Simulation summary

Experimentally, unstrained ZrSi2 (Cmcm) has a volume of 16.71 Å³/atom (diffraction).
Task: estimate the DFT (LDA) result for orthorhombic ZrSi₂ (zirconium disilicide) (Cmcm) ((001) in-plane biaxial strain of -3%).
Answer: volume 15.3 Å³ per atom

Q: What does DFT (LDA) give for rhombohedral Sc₄Ba₃O₉ (R3̄m)?
A: The volume is 13.7 Å³ per atom.

In the lab, BiInO3 (Pna21) shows a volume of 13.99 Å³/atom (diffraction).
Q: What does r²SCAN50 give for BiInO3 (R3c)?
A: The volume is 14.4 Å³ per atom.

Q: What does r²SCAN+D3(BJ) give for trigonal GaIn₅Se₃S₃ (P3m1) ((0001) in-plane biaxial strain of +2.25%)?
A: The volume is 27.8 Å³ per atom.